Calculated properties

According to PBE, VPtNi (Imm2) (-3.6% biaxial strain in the (010) plane, other dimensions held) has an electronic DOS in a window of about ±0.2 eV centered on the Fermi energy of 0.735 states/eV per atom, a Fermi-surface average of v_F of 3.989 10⁵ m/s, a strain energy of 59.33 meV per atom and an average in-plane normal stress (+ tensile, − compressive) of -22.01 GPa.
According to PBE, Ga5InP6 (Cm, no. 8) has a m_e* of 0.09 mₑ.
According to PBE+D3(BJ), Mo2S3Te (P-3m1, no. 164) (5% unlike-species pairs, P3m1 ordering) has a relative energy taking the P3m1 atomic ordering with 20% unlike-species pairs as zero of 5.737 meV per atom.
According to rev-vdW-DF2, Hg2Se2SnTe (P3m1, no. 156) has a heat of formation of -0.19 eV per atom.
At the SevenNet-l3i5 (machine-learned potential) level, HfN2W (P-6, no. 174) shows a Voigt–Reuss–Hill shear modulus of 65.39 GPa, a Hill-averaged Young's modulus of 181.4 GPa, a C11 of 320.2 GPa, a C12 of 243.8 GPa, a C13 of 206.2 GPa and a C33 of 469.5 GPa.
At the MACE-MPA-0 (machine-learned potential) level, PdNi3 (Cmmm) (remark: without LO-TO splitting) shows a highest optical phonon frequency at Γ of 271 cm^-1.
At the PET-OMat-S (machine-learned potential) level, HfV3Si8 (Amm2) (+1.5% uniaxial strain along [001]) shows a strain energy of 1.516 meV per atom and a σ_uniaxial (tensile > 0) of 2.271 GPa.
At the SevenNet-0 (machine-learned potential) level, O2PbSnSr6 (Fm-3m, no. 225) (with the lattice vectors of Ca6SnPbO2) shows a bulk modulus B_0 of 112 GPa.
According to r2SCAN, Li12Au4SO11 (Amm2) (+1.5% uniaxial strain along [010]) has a calculated energy gap of 1.74 eV.
At the PET-OMat-S (machine-learned potential) level, AlRuTaTi (P4mm, no. 99) shows a volume of 16.0 Å³ per atom.
According to BLYP, FeCoPdCu (Pmmm) has an electronic DOS in a window of about ±0.2 eV centered on the Fermi energy of 0.825 states/eV per atom, a Fermi-surface average of v_F of 3.062 10⁵ m/s, a spin polarization near the Fermi level of -62.30 % and a largest on-site spin moment of 2.863 μ_B.
At the r2SCAN level, molybdenum shows a volume of 15.7 Å³ per atom. Experimentally, Mo (Im-3m) has a volume of 15.59 Å³/atom (diffraction).